colquiriite LiCaAlF₆ by r²SCAN+rVV10 -> computed electronic band gap 8.69 eV [expt.: optical gap 10.7 eV (optical absorption edge)]
tetragonal BaCaHf₂O₆ (space group I4̄2m, no. 121), under 1.5 GPa by r²SCAN+D3(BJ)-ATM -> mean atomic volume 13.5 Å^3/atom
orthorhombic SrPbHf₂O₆ (space group Pmm2, no. 25) by DFT (PBE) -> computed electronic band gap 3.44 eV
rhombohedral ordered Sc₀.₅In₀.₅N (space group R3̄m, no. 166), -1.2% strain applied along the [11̄00] axis by DFT (PBE) -> computed minimum direct band gap 2.291 eV
half-Heusler MgCuSb by PET-MAD-S 1.6 (machine-learned potential) -> mean atomic volume 19.7 Å^3/atom [expt.: volume 19.55 Å³/atom (diffraction)]
monoclinic Mg₃GeO₄ (space group Cm, no. 8), +3% biaxial strain parallel to (010), zero out-of-plane strain by rev-vdW-DF2 -> mean NN distance 2.026 Å, d_min(Ge–first shell) 1.902 Å, longest Ge bond length in the first coordination shell 1.902 Å
monoclinic Ga₂AlBAs₄ (space group Pm, no. 6) by PBEsol0 -> computed electronic band gap 1.83 eV
open-framework Si (Si24) (space group Cmcm, no. 63), under 2 GPa by DFT (PBE) -> computed electronic band gap 0.46 eV [expt.: Si (Si24, Cmcm) at ambient pressure: band gap 1.35 eV (quasi-direct)]
alpha-Ti (space group P63/mmc), +1.5% uniaxial strain along [1-100] by r2SCAN meta-GGA -> computed electronic band gap 0.00 eV [expt.: unstrained Ti (P63/mmc): band gap 0 eV (a metal, no gap)]
trigonal AuSbAsI (space group P3m1, no. 156), under 2 GPa by DFT-LDA -> electronic DOS in a window of about ±0.4 eV centered on the Fermi energy 0.463 states/eV per atom
B2 TiRu by DFT (PBE) (remark: without LO-TO splitting) -> highest phonon wavenumber at q = 0 (without LO–TO splitting) 219 cm⁻¹
orthorhombic HfZr₂VO₈ (space group Amm2, no. 38) by r²SCAN+rVV10 (remark: doubtful: it includes the strain energy of another functional's geometry) -> enthalpy of formation -3.49 eV per atom
Sn3GeO8 (space group I-42m), at 10 GPa by PBE0 -> computed minimum direct band gap 4.019 eV
tetragonal Sr₂AlNbO₆ (space group P4/mmm, no. 123), (100) plane strained biaxially by -2% by SevenNet-l3i5 (machine-learned potential) -> mean atomic volume 12.2 Å^3/atom
NbZrMo2Si8 (space group Amm2) by r²SCAN+SOC -> electronic DOS in a window of about ±0.4 eV centered on the Fermi energy 0.380 states/eV per atom
WTiSSe3 (space group P3m1) by r²SCAN+rVV10 -> electronic DOS in a window of about ±0.2 eV centered on the Fermi energy 0.139 states/eV per atom
cubic Cs₂TlBiBr₆ (space group Fm3̄m, no. 225) by r²SCAN+D3(BJ) -> computed electronic band gap 2.08 eV
tetragonal ordered MgS₀.₅Se₀.₅ (space group P4̄m2, no. 115), (001) plane strained biaxially by +1% by DFT (PBEsol) -> minimum optical phonon frequency ω_min at the Γ point (imaginary modes negative) 99.73 cm⁻¹, average high-frequency dielectric constant 4.467, polarization-averaged long-wavelength refractive index 2.114, extraordinary minus ordinary refractive index -0.002
trigonal Si₆GeC₅ (space group P31m, no. 157), +1.5% strain applied along the [112̄0] axis by r2SCAN meta-GGA -> computed electronic band gap 1.69 eV
trigonal Na₂PtC₂ (space group P3̄m1, no. 164) by DFT (PBEsol) (remark: doubtful: the gap is so narrow that the bands may be inverted) -> harmonic average of the effective mass of holes over crystal directions 0.529 m0
hexagonal CrN (space group P6₃/mmc, no. 194), fixed MoN cell by DFT (PBEsol) (remark: doubtful) -> electronic DOS in a window of about ±0.2 eV centered on the Fermi energy 0.920 states/eV per atom
trigonal SrNbPS₆ (space group P312, no. 149), fixed SrNbSbS₆ cell by DFT-LDA -> mean NN distance 2.393 Å, mean distance d_avg of the 6 nearest atoms from the P site 2.288 Å
monoclinic Y₂HfTiO₇ (space group C2/m, no. 12), C2/m configuration, 100% heteroatomic pairs by WC -> mean atomic volume 15.3 Å^3/atom
LiGaGe-type LiZnSb, under 1.5 GPa by PBE+D3 -> mean atomic volume 19.8 Å^3/atom
GeTi3O8 (space group R3m), +1.2% biaxial strain in the (0001) plane by DFT-LDA -> effective mass of electrons 1.21 m0
NaCl-type NaBr by r²SCAN+D3(BJ)-ATM (remark: without LO-TO splitting) -> highest phonon wavenumber at q = 0 (without LO–TO splitting) 147 cm⁻¹ [expt.: NaBr (Fm-3m): highest zone-centre phonon 135 cm⁻¹ (film, far-infrared transmission)]
cubic Tl₂SiF₆ (space group Fm3̄m, no. 225), (111) plane strained biaxially by -1% by DFT (PBEsol) (remark: without LO-TO splitting) -> highest phonon wavenumber at q = 0 (without LO–TO splitting) 701 cm⁻¹ [expt.: unstrained Tl2SiF6 (Fm-3m): highest zone-centre phonon 690 cm⁻¹ (powder, ATR infrared spectroscopy)]
monoclinic GeC₃O₈ (space group C2, no. 5), (001) plane strained biaxially by +1.5% by HSE06@PBE -> computed minimum direct band gap 6.495 eV
monoclinic Sr₂HfCrO₆ (space group C2/m, no. 12) by PBE+U -> enthalpy of formation -3.21 eV per atom
rhombohedral LuFeCrO₄ (space group R3m, no. 160), +2.4% strain applied along the [0001] axis by DFT (PBE) -> mean atomic volume 12.4 Å^3/atom
orthorhombic Li₃FeN₂ (space group Ibam, no. 72), +5.4% [001]/[100] shear strain by RPBE -> electronic DOS in a window of about ±0.4 eV centered on the Fermi energy 0.351 states/eV per atom, near-EF spin polarization -39.36 %, maximum spin magnetic moment on a single atom 0.828 μB
trigonal HfZrS₂Se₂ (space group P3̄m1, no. 164) by DFT (PBE) (remark: doubtful: the gap is so narrow that the bands may be crossed or inverted) -> computed electronic band gap 0.09 eV